Simulation summary

| formula | space group | case | theory | remark | computed smallest direct gap [eV] | experiment |
|---|---|---|---|---|---|---|
| Ag2SnTe3 | Cmc21 | - | DFT (r2SCAN) | - | 0.239 | - |
| cubic ZnO2 | - | +1% biaxial strain in the (110) plane | mTASK | - | 4.021 | - |
| cubic GaSb | - | at 3 GPa | B3PW91 | - | 1.375 | GaSb (ZnS type, F-43m) at ambient pressure: band gap = 0.7 eV (298 K) |
| BaMg2N2 | P-3m1 | at 3 GPa | r²SCAN0 | - | 3.185 | - |
| PSI | C2/m | - | DSH | - | 1.974 | - |
| HfPb2GeO8 | Pmmm | - | hybrid DFT (HSE06) | - | 1.474 | - |
| MgSiAs2 | Pna21 | - | r²SCANh | - | 2.449 | MgSiAs2 (I-42d): band gap = 1.83 eV |
| Zn2Cd3SSe4 | Imm2 | +1.5% biaxial strain in the (001) plane | M06 | doubtful: the k-mesh, or the interpolation on it, may be too coarse | 2.143 | - |